| Compound | Space group | System | Theory | Calculated E_gap [eV] | lab value |
|---|---|---|---|---|---|
| tetragonal Mg3Sc4Ru intermetallic | P4/mmm | - | PBEsol | 0.00 | - |
| rhombohedral BaRhAu2 intermetallic | R-3m | - | HSE06 | 0.00 | - |
| Ti3Mg5 | Pmmm | - | LDA+SOC | 0.00 | - |
| trigonal SrGaPO | P3m1 | - | ωB97X | 7.04 | - |
| monoclinic Bi4Te4SeS | P2/m | - | LDA (VWN) | 0.23 | - |
| rhombohedral yttrium aluminum antimonide Y5AlSb6 | R3 | - | HSE06 | 0.00 | - |
| tetragonal magnesium copper phosphide MgCu4P2 | P42/mnm | -2.4% biaxial strain in the (001) plane, other dimensions held | HSE03 | 0.00 | - |
| SnZn3Se2STe | Cm | - | HSE06 | 1.52 | - |
| KBSiS4 | I-4 | - | HSE06 | 4.57 | - |
| Ga2AsBi | R3m | - | r2SCAN | 0.00 | - |
| rhombohedral aluminum telluride AlTe | R-3m | - | HSE06+D3(BJ) | 1.61 | - |
| trigonal aluminum tin telluride AlSnTe3 | P-31m | -1% biaxial strain in the (0001) plane | HSE06 | 1.17 | - |
| Co6SiGe2 | P-62m | - | PBEsol+SOC | 0.00 | - |
| delta-Pd2Al3 | P-3m1 | - | AM05 | 0.00 | - |
| rhombohedral yttrium iron oxide YFeO3 | R-3c | - | PBEsol | 0.00 | YFeO3 (Pnma): band gap = 2.58 eV (indirect, n-type) |
| rhombohedral In4NAs2P | R3m | - | HSE06 | 0.00 | - |
| pyrite-type MgO2 | - | - | DD-r2SCANH | 8.98 | MgO2 (Pa-3): optical gap = 4.41 eV (nanostructure, UV-Vis absorption) |
| rhombohedral BTe | R-3m | - | r2SCAN+D3(BJ) | 1.58 | - |
| trigonal FeCo4Pd intermetallic | P3m1 | - | AM05 | 0.00 | - |
| monoclinic copper mercury indium sulfide CuHg2InS4 | Cm | - | HSE06 | 0.74 | - |
| rock-salt MgSe | Fm-3m | -2.25% uniaxial strain along [111] | r2SCAN | 2.28 | unstrained MgSe (zinc blende, F-43m): band gap = 4.05 eV (300 K) |
| tetragonal Pt6InAl intermetallic | P4/mmm | - | r2SCAN+rVV10 | 0.00 | - |
| half-Heusler TiPtGe | - | -0.75% uniaxial strain along [110] | HSE06 | 1.59 | - |
| orthorhombic tin silicide SnSi3 | Pmmn | -0.75% biaxial strain in the (010) plane | GW (G0W0 from r2SCAN) | 0.82 | - |
| hexagonal calcium gold arsenide CaAuAs | P-6m2 | - | r2SCAN | 0.00 | - |
| tetragonal Al2CS | P-4m2 | at 6 GPa | M11 | 5.83 | - |
| tetragonal NbVRu2 intermetallic | P4/mmm | - | r2SCAN | 0.00 | - |
| rhombohedral Ca2PtAu3 intermetallic | R-3m | on the lattice of Ca2PtNi3 | HSE06 | 0.00 | - |
| monoclinic CsRbCu2BrCl3 | Cm | - | HSE06 | 3.25 | - |
| cubic Rb2GeF6 | Fm-3m | - | r2SCAN | 7.23 | - |
| ZnGeO3 | Amm2 | - | HSEsol | 3.20 | - |
| tetragonal BaYSe2F | P4/mmm | - | PBEsol | 1.45 | - |